GeSe, two-dimensional (2D) nanosheet, on the lattice of SnSe by RPBE → electron affinity 3.69 eV
karrooite (MgTi2O5) (Cmcm), +1.5% biaxial strain in the (001) plane by PET-MAD-S 1.6+D3(BJ) (machine-learned potential) → volume 11.5 Å³/atom; vs experimental value: unstrained MgTi2O5 (Cmcm): volume 11.37 Å³/atom (diffraction)
AgAsCa (P6₃/mmc) by r2SCAN meta-GGA (remark: doubtful: it includes the strain energy of another functional's geometry) → formation energy -0.86 eV/atom
Ag₃Co (Pmm2) by WC → calculated band gap 0.00 eV